Calculated properties

Within HSE06, FeSi-type OsSi (#198) is found to have a formation energy of -0.52 eV/atom. Experiment gives it a formation enthalpy of -65.2 kJ/mol (298 K).
ZrB₁₂ (#225) was studied in r²SCAN0, where its formation energy equals -0.22 eV/atom.
SrSn₂Se₄ (#43) was studied in r²SCAN+D4 (remark: it relaxed far from the starting structure), where its formation energy equals -0.96 eV/atom.
δ-TiN was studied in MS2, where its formation energy equals -1.85 eV/atom. Experimentally, TiN (Fm-3m) has a formation enthalpy of -337.9 kJ/mol (fcc metal lattice, 298 K).
half-Heusler LaPdBi was studied in revPBE, where its formation energy equals -0.98 eV/atom.
Ba2SmInTe5 (Cmc21) was studied in GGA-PBEsol, where its formation energy equals -1.31 eV/atom.
Within GGA-PBE, CaV₂O₆ (#12) (remark: it relaxed far from the starting structure) is found to have a formation energy of -2.63 eV/atom. Experimentally, it has a formation enthalpy of -2330 kJ/mol (298 K).
Within SCAN, Zn₂GeO₄ (#148) is found to have a formation energy of -1.72 eV/atom.
theta-Fe4Al13 (C2/m) was studied in r²SCANh, where its formation energy equals -0.14 eV/atom.
Cs₂PdSe₈ (#142) was studied in SCAN, where its formation energy equals -0.59 eV/atom.
beta-Nb₃Br₈ was studied in SCAN, where its formation energy equals -1.09 eV/atom.
TlAgTe₂ (#119) was studied in RPBE, where its formation energy equals -0.04 eV/atom. In the lab, it shows a formation enthalpy of -71.51 kJ/mol (298 K, EMF).
LuCo₃ (#166) was studied in r²SCAN, where its formation energy equals -0.15 eV/atom.
Within RPBE, Gd₅Si₃ (#193) is found to have a formation energy of -0.66 eV/atom.
Within MS2, cubic Laves phase LaAl₂ (#227) is found to have a formation energy of -0.53 eV/atom. In the lab, it shows a formation enthalpy of -151 kJ/mol, or -0.5217 eV/atom (cubic, 298 K).
half-Heusler HfNiSn was studied in PET-OMat (a learned potential that was trained on PBE), at its own relaxed structure and not DFT's, where its formation energy equals -0.63 eV/atom.